With GGA-PBEsol, we obtain for NaFe2Sb2 (space group I4/mmm) (remark: without LO-TO splitting) a highest optical phonon frequency at Γ of 277 cm⁻¹.
Calculations on ordered ScIn$_{0.8}$Ga$_{0.2}$ (space group No. 123) with PET-OMAD-S (machine-learned potential) (remark: without LO-TO splitting) yield a highest optical phonon frequency at Γ of 212 cm⁻¹.
With SevenNet-l3i5 (machine-learned potential), we obtain for Y2ScAlO6 (space group R-3) (-1.6% uniaxial strain along [0001]) (remark: without LO-TO splitting) a highest optical phonon frequency at Γ of 697 cm⁻¹.
Calculations on NiAu$_4$Cu$_3$ (space group No. 47) with EAM (force field) (remark: doubtful: it relaxed to a cell whose proportions differ from the given one's by over 8%; without LO-TO splitting) yield a highest optical phonon frequency at Γ of 200 cm⁻¹.
Calculations on MgFePd$_6$ (space group No. 123) with PET-OMat-S (machine-learned potential) (remark: without LO-TO splitting) yield a highest optical phonon frequency at Γ of 247 cm⁻¹.
With GGA-PBEsol, we obtain for LuFeSi (space group I4/mmm) (remark: without LO-TO splitting) a highest optical phonon frequency at Γ of 389 cm⁻¹.
Calculations on AgAlSiS$_4$ (space group No. 82) with PET-OMAD-S (machine-learned potential) (remark: without LO-TO splitting) yield a highest optical phonon frequency at Γ of 513 cm⁻¹.
With GGA-PBEsol, we obtain for 2H-copper(I) gallium oxide (space group No. 194) (+1% uniaxial strain parallel to [0001]) (remark: without LO-TO splitting) a highest optical phonon frequency at Γ of 731 cm⁻¹. In the lab, unstrained CuGaO2 (rhombohedral delafossite, R-3m) shows a highest zone-centre phonon of 729 cm⁻¹ (Raman spectroscopy).